DFT results

Compound & Symmetry & Case & Theory & Remark & Result & measured \\
\hline
titanium zinc nitride Ti$_3$ZnN & Cmcm & (130) face & r2SCAN & - & γ$_{surf}$ 2.05 J m⁻² & - \\
scandium silver antimonide ScAg$_3$Sb$_2$ & P4mm & - & r2SCAN+rVV10 & - & cell volume per atom 21.7 Å^3/atom & - \\
titanium ruthenium oxide Ti$_2$RuO$_7$ & P2$_1$/c & - & r2SCAN+rVV10 & - & ΔH$_f$ -2.36 eV per atom & - \\
Ta2MoC2 & P4/nmm & - & r2SCAN & - & calculated density 13.25 g cm⁻³; cohesion energy 7.91 eV per atom; total DOS at the Fermi energy 0.439 per eV per atom & - \\
zirconium niobium nitride ZrNb$_2$N$_2$ & P6$_3$/mmc & (10-11) face & r2SCAN & - & γ$_{surf}$ 2.28 J m⁻² & - \\
Al$_3$SbO$_6$ & Cmc2$_1$ & - & r2SCAN & - & calculated density 4.27 g cm⁻³; formation energy with respect to competing phases 9 meV/atom; cohesion energy 5.87 eV per atom & - \\
ordered Na$_{0.75}$Li$_{0.25}$FeO$_3$ & R3 & - & HSE06 & - & calculated smallest direct gap 2.71 eV & - \\
gallium titanium oxide Ga$_2$TiO$_2$ & C222$_1$ & - & r2SCAN & the magnetic order is undecided & largest atom-resolved magnetic moment 0.56 μB; μ$_{0M}$ 0.08 T; absolute spin polarisation at the Fermi level 13 %; energy advantage of parallel spin alignment over the best alternative arrangement 0.0 meV per magnetic atom & - \\
yttrium platinum arsenide YPtAs & P6$_3$/mmc & - & r2SCAN & - & B$_0$ 121 GPa & - \\
ScSbSe2 & P21/m & - & r2SCAN+rVV10 & - & ΔH$_f$ -1.24 eV per atom & - \\
manganese tantalum nitride Mn$_3$TaN$_4$ & P-43m & - & r2SCAN & - & largest atom-resolved magnetic moment 3.48 μB; μ$_{0M}$ 0.47 T; absolute spin polarisation at the Fermi level 100 %; energy advantage of parallel spin alignment over the best alternative arrangement -313 meV per magnetic atom & - \\
Sc3Sn4B & P-1 & - & r2SCAN & - & calculated density 6.03 g cm⁻³; formation energy with respect to competing phases 95 meV/atom; cohesion energy 4.43 eV per atom; total DOS at the Fermi energy 0.46 per eV per atom & - \\
CoZn$_2$In intermetallic & P2$_1$ & - & r2SCAN & - & calculated density 7.82 g cm⁻³; formation energy with respect to competing phases 44 meV/atom; cohesion energy 2.53 eV per atom; total DOS at the Fermi energy 0.35 per eV per atom & - \\
indium bismuthide (InBi) & P4$_2$/mnm & - & r2SCAN & - & ΔH$_f$ -0.02 eV per atom & - \\
bismuth indium tungsten selenide BiInWSe$_5$ & P-1 & - & r2SCAN+rVV10 & - & calculated density 7.46 g cm⁻³; formation energy with respect to competing phases 55 meV/atom; cohesion energy 3.91 eV per atom & - \\
B$_3$AsO$_6$ & R3 & - & r2SCAN+rVV10 & - & ΔH$_f$ -2.24 eV per atom & - \\
TiWO5 & P4/nmm & - & r2SCAN+rVV10 & - & magnetic moment 0.00 Bohr magnetons per atom & - \\
AcAgPo$_2$ & R-3m & - & HSE06 & - & calculated bandgap 1.19 eV & - \\
barium technetium oxide Ba$_4$Tc$_3$O$_{12}$ & R-3m & double counting: following, bands: r2scan, kelvin: 600 & r2SCAN+DMFT at 600 K & - & magnetic-ion share of the DMFT DOS at the gap edge where that share is smaller (0 if gapless or if a wide band sets the gap) 0.00 % & - \\
Sc2O3 & R-3c & - & r2SCAN & - & shear elastic modulus 89 GPa; modulus of elasticity in tension 231 GPa & Sc2O3 (cubic, Ia-3): shear modulus = 90 GPa (293 K), Young's modulus = 200 GPa \\
(010) Ag$_2$GeS$_3$ surface & Cmc2$_1$ & - & r2SCAN & - & γ$_{surf}$ 0.28 J m⁻² & - \\
Li2Cu2MgZnCr2O8 & P2/m & - & r2SCAN+U & - & calculated bandgap 1.83 eV & - \\
gallium phosphate (GaPO$_4$) & P-43m & - & r2SCAN & - & cell volume per atom 9.8 Å^3/atom & GaPO4 (P3121): volume = 12.74 Å³/atom (293 K, diffraction) \\
α-PbO2-type germania & - & - & the RPA on two polymorphs & - & RPA correction to ΔE relative to the starting polymorph 0.0 meV/atom; RPA energy relative to the starting structure 0.0 meV/atom & - \\